Calculated properties

With optPBE-vdW, we obtain for Ag₃Al₅ (Cm) (+1% biaxial strain in the (001) plane) an average DOS within approximately ±0.2 eV of the Fermi level of 0.281 states/eV per atom.

With MACE-MPA-0 (machine-learned potential), we obtain for Zr₂TiV₆Mn₃ (Immm) (+1% uniaxial strain along [001]) an E_strained − E_unstrained of 0.888 meV atom⁻¹ and a longitudinal stress in uniaxial tension (+) or compression (−) of 1.974 GPa.

With PET-OMat-S (machine-learned potential), we obtain for ZrHf₂N (P4/nmm) an elastic stiffness coefficient c44 of 84.53 GPa, a Voigt-Reuss-Hill Poisson ratio ν_VRH of 0.271, a polycrystalline P-wave velocity of 4.453 km s⁻¹, a speed of sound (shear waves, polycrystal) of 2.497 km s⁻¹ and an elastic-constant Debye temperature T_D of 319.1 K.

Calculations on wurtzite cadmium oxide (-1% uniaxial strain along [11-20]) with DFT-PBEsol yield a computed E_gap of 0.00 eV. In experiments on unstrained CdO (rock-salt, Fm-3m), the band gap is 0.8 eV (298 K, indirect).

With DFT-PBEsol, we obtain for SrTaAsO₆ (P312) a m_e* of 0.58 m_0.

With BLYP, we obtain for InZrCu₄ (F4̄3m) a V/N of 15.6 Å³ per atom.

Calculations on V2W7 (P-3m1) with DFT-PBEsol yield an average DOS within approximately ±0.2 eV of the Fermi level of 0.388 states/eV per atom.

Calculations on CaH2Te2 (P-3m1) with DFT (LDA) yield a softest optical mode frequency at q = 0 (negative if unstable) of -45.08 1/cm.

Calculations on WTiSe₄ (Cmmm) with OFR2 yield a V/N of 21.6 Å³ per atom.

Calculations on RbAuF₆ (R3̄) (-0.5% biaxial strain in the (0001) plane) with DFT-HSE06 yield a computed lowest direct bandgap of 4.560 eV.

Calculations on NiBr₂ (nickel bromide) (Pa3̄) with DFT-HSE06 (remark: not the ground state; doubtful) yield a V/N of 20.0 Å³ per atom. In the lab, NiBr2 (R-3m) shows a volume of 24.21 Å³/atom (diffraction).

With PET-MAD-S 1.6 (machine-learned potential), we obtain for Y2AuCu (Fm-3m) a G_H of 31.19 GPa, a Hill-averaged Young's modulus of 82.73 GPa, an elastic stiffness coefficient c11 of 117.2 GPa, an elastic stiffness coefficient c12 of 60.53 GPa, an elastic stiffness coefficient c44 of 33.26 GPa and a Voigt-Reuss-Hill Poisson ratio ν_VRH of 0.326.

With DFT-r2SCAN, we obtain for Al3Te2Se2 (C2/m) (+1.5% biaxial strain in the (100) plane) an average DOS within approximately ±0.2 eV of the Fermi level of 0.221 states/eV per atom, an E_strained − E_unstrained of 3.541 meV atom⁻¹ and an avg. in-plane stress (+ = tension) of 1.534 GPa.

Calculations on Mg2NiCd (Fm-3m) with DFT-HSE06 yield a bulk modulus of 69 GPa.

With vdW-DF3-opt2, we obtain for ZrPtPb (F4̄3m) a m_e* of 0.79 m_0.

With DFT-HSE06, we obtain for ordered CaIn₀.₈Al₀.₂ (P4/mmm) an average DOS within approximately ±0.2 eV of the Fermi level of 0.373 states/eV per atom.

Calculations on Sc₂TiNbGe₂ (P4̄m2) (+1.5% biaxial strain in the (001) plane) with DFT-PBEsol yield an average DOS within approximately ±0.2 eV of the Fermi level of 0.817 states/eV per atom, an E_strained − E_unstrained of 4.592 meV atom⁻¹ and an avg. in-plane stress (+ = tension) of 3.055 GPa.

With revTPSS, we obtain for BaZn2Bi2 (I4/mmm) (+1.5% uniaxial strain along [110]) an average DOS within approximately ±0.2 eV of the Fermi level of 0.256 states/eV per atom.

Calculations on ordered Hf₀.₅Zr₀.₅Ag₄ (C2/m) (+3.6% uniaxial strain along [100], other dimensions held) with DFT-HSE06 yield an average DOS within approximately ±0.2 eV of the Fermi level of 0.389 states/eV per atom, an E_strained − E_unstrained of 11.55 meV atom⁻¹ and a longitudinal stress in uniaxial tension (+) or compression (−) of 5.211 GPa.

Calculations on InCuO (P2₁/m) with MACE-MPA-0 (machine-learned potential) (remark: doubtful: it relaxed to a cell whose proportions differ from the given one's by over 8%) yield a formation energy per atom of -0.57 eV atom⁻¹.

Calculations on ordered PbS₀.₄Se₀.₄Te₀.₂ (C2/m) with DFT-r2SCAN yield a mass per unit volume of 7.811 g/cm3, a mean distance to the closest neighbouring atom of 2.986 Å, a lattice parameter a of 13.78 Å, a lattice parameter b of 6.198 Å, a lattice parameter c of 9.739 Å and an angle β between the conventional lattice vectors a and c of 134.9 deg.

Calculations on V₂MoTe₆ (P1̄) with rVV10 yield a computed E_gap of 0.00 eV.

Calculations on an isolated sheet of InTe (indium monotelluride) with DFT-r2SCAN (remark: without LO-TO splitting) yield a top zone-centre optical mode of 204 1/cm.

With DFT-r2SCAN, we obtain for GaAl₂P₃ (P3m1) an elastic-constant Debye temperature T_D of 518.5 K.